Task: estimate the rev-vdW-DF2 result for the (101̄0) facet of hexagonal Pd₂Ge (17.3 Å film).
Answer: theoretical VBM–CBM gap 0.0 eV

Task: estimate the r²SCAN result for hcp In.
Answer: theoretical VBM–CBM gap 0.0 eV
In the lab, In (I4/mmm) shows a band gap of 0 eV (a metal, no gap).

Task: estimate the r²SCAN result for the (100) facet of Ni₂CeGe₂ (I4/mmm) (8.2 Å film).
Answer: theoretical VBM–CBM gap 0.0 eV
Experimentally, bulk Ni2CeGe2 (I4/mmm) has a band gap of 0 eV (a metal, no gap).

Task: estimate the HSE03 result for TiZrO₄ (P2₁).
Answer: theoretical VBM–CBM gap 3.9 eV
In experiments on TiZrO4 (alloy, Pbcn), the band gap is 3.65 eV (diffuse reflectance at room temperature).

Q: What does PBEsol give for the (112̄0) facet of wurtzite AlP (P6₃mc) (3.9 Å film)?
A: The theoretical VBM–CBM gap is 2.2 eV.
Experimentally, bulk AlP (adamantine, F-43m) has a band gap of 2.41 eV (300 K).

Q: What does HSE06 give for the (001) surface of FeSi-type RuSi (P213) (7.0 Å film)?
A: The theoretical VBM–CBM gap is 0.0 eV.
In experiments on bulk RuSi (P213), the band gap is 0.31 eV (activated resistivity).

Q: What does PBE0@PBE give for a 2D slab of 3R-WS₂ (5 layers)?
A: The theoretical VBM–CBM gap is 2.1 eV.
Measurements on WS2 (R3m) find an optical gap of 2.02 eV (film, 1 layer, photoluminescence band centre).

Task: estimate the PBE result for the (100) facet of GaIn₂Sb₃ (I4̄m2) (4.6 Å film).
Answer: theoretical VBM–CBM gap 0.7 eV

Task: estimate the PBE result for the (001) facet of reidite (ZrSiO₄) (5.2 Å film).
Answer: theoretical VBM–CBM gap 4.2 eV
Experimentally, bulk ZrSiO4 (phase not stated) has a band gap of 6.5 eV.

Task: estimate the HSE06 result for InN (F4̄3m).
Answer: theoretical VBM–CBM gap 0.5 eV
When it is measured, the band gap is 0.61 eV (zincblende, direct).

Q: What does PBE give for Te7Se2 (P1)?
A: The theoretical VBM–CBM gap is 0.3 eV.

Q: What does r²SCAN give for the (110) facet of PbGe (F4̄3m) (11.4 Å film)?
A: The theoretical VBM–CBM gap is 0.0 eV.

Task: estimate the HSE03 result for GeSi₃ (R3m).
Answer: theoretical VBM–CBM gap 1.0 eV

Q: What does LDA give for AgMg₂Li (Fm3̄m)?
A: The theoretical VBM–CBM gap is 0.0 eV.

Task: estimate the PBE+D4 result for ZnCdS₂ (P3m1).
Answer: theoretical VBM–CBM gap 1.4 eV

Task: estimate the r²SCAN result for Mg4SnSiO8 (F-43m).
Answer: theoretical VBM–CBM gap 4.0 eV